Calculated properties

Q: What does AM05 give for CoNiP2 (P4/mmm, #123)?
A: The near-Fermi-level density of states (DOS, window half-width ≈ 0.2 eV) is 0.640 states/eV per atom and the average band velocity magnitude at E_F is 3.906 10⁵ m/s.

Q: What does DFT-PBE give for ordered Ga0.2Al0.8P (R3m, #160)?
A: The formation energy from the elements is -0.59 eV/atom.

Q: What does DFT (r2SCAN) give for GeSiC2 (R3m)?
A: The V/N is 11.6 Å³/atom.

Task: estimate the DFT (r2SCAN) result for Fe2CoPt2Ni3 (Pmm2, #25).
Answer: magnetization M 1.38 μB/atom

Q: What does HSEsol give for an atomically thin sheet of SbVC2 (remark: doubtful)?
A: The electron affinity (EA) is 5.46 eV.

Q: What does DFT-PBE give for Sc2GaAlO6 (P-6m2) (-0.8% uniaxial strain along [0001])?
A: The electron band mass is 0.56 m₀.

Task: estimate the hybrid DFT (HSE06) result for Sc3InGa2N6 (C2/m) (C2/m order with 53% unlike pairs).
Answer: calculated band-gap energy 2.84 eV

Q: What does DFT-PBEsol give for InLiTe (Pnma, #62) (on the lattice of NaLiTe)?
A: The mean distance to the closest neighbouring atom is 2.892 Å and the mean bond length between the In site and its 16 nearest neighbours is 3.522 Å.

Task: estimate the SevenNet-l3i5 (machine-learned potential) result for 10H-carborundum (P3m1, #156) (+1.2% biaxial strain in the (0001) plane).
Answer: V/N 10.7 Å³/atom
Experimentally, unstrained SiC (P3m1) has a volume of 10.34 Å³/atom (diffraction).

Task: estimate the PET-MAD-S 1.6 (machine-learned potential) result for InGaPAs (R3m) (+1.2% biaxial strain in the (0001) plane).
Answer: lowest optical-branch frequency at the BZ center (negative for an imaginary mode) 60.91 cm⁻¹

Q: What does DFT-PBEsol give for TiNbO4 (Cmmm, #65)?
A: The near-Fermi-level density of states (DOS, window half-width ≈ 0.2 eV) is 0.588 states/eV per atom.

Q: What does BLYP give for ordered Hf0.25Zr0.75O2 (C2/m, #12) (-4.5% uniaxial strain along [010])?
A: The calculated band-gap energy is 3.56 eV.

Q: What does DFT (r2SCAN) give for ZrIn3N4 (Pm-3m, #221)?
A: The calculated band-gap energy is 0.00 eV.

Task: estimate the MACE-MPA-0 (machine-learned potential) result for RhNiAl2 (P4/mmm, #123) (at 4.5 GPa).
Answer: V/N 12.5 Å³/atom

Task: estimate the DFT (r2SCAN) result for ordered Si1.5Ge1.5N4 (R3, #146).
Answer: V/N 10.4 Å³/atom

Task: estimate the PET-OMat-S (machine-learned potential) result for In5P4Sb (R3m) (-3% biaxial strain in the (0001) plane, other dimensions held).
Answer: ΔE vs. the undeformed cell 20.80 meV per atom and average in-plane stress (tensile positive) -4.195 GPa

Task: estimate the Stillinger-Weber (force field) result for ordered CdSe0.2Te0.8 (R3m, #160).
Answer: V/N 32.7 Å³/atom

Q: What does PET-OMat-S (machine-learned potential) give for an atomically thin sheet of Sb2SeTe2 (+3% uniaxial strain along a shortest lattice vector, other dimensions held)?
A: The ΔE vs. the undeformed cell is 4.321 meV per atom and the uniaxial stress as force per unit width (positive for tension) is 1.414 N/m.

Task: estimate the DFT-PBEsol result for Fe9PtPd2 (P4/mmm, #123) (-1% biaxial strain in the (001) plane).
Answer: calculated band-gap energy 0.00 eV

Q: What does MACE-MPA-0 (machine-learned potential) give for InAlAsBi (P3m1, #156)?
A: The lowest optical-branch frequency at the BZ center (negative for an imaginary mode) is 39.20 cm⁻¹.

Q: What does SevenNet-l3i5+D3(BJ) (machine-learned potential) give for Sr2ScNbO6 (C2/c)?
A: The lowest optical-branch frequency at the BZ center (negative for an imaginary mode) is -69.72 cm⁻¹.

Task: estimate the DFT-PBEsol result for CoPt2NiGe4 (Pm, #6).
Answer: formation energy from the elements -0.44 eV/atom

Task: estimate the DFT-PBE result for GaSc4Al2N7 (I4mm) (+0.75% biaxial strain in the (110) plane).
Answer: hole effective mass (harmonic mean over directions) 0.354 m₀, ΔE vs. the undeformed cell 1.382 meV per atom and average in-plane stress (tensile positive) 2.925 GPa

Q: What does DFT (r2SCAN) give for an atomically thin sheet of ordered Hf0.6Zr0.4S2 (+1.5% uniaxial strain along a shortest lattice vector)?
A: The electron affinity (EA) is 5.14 eV.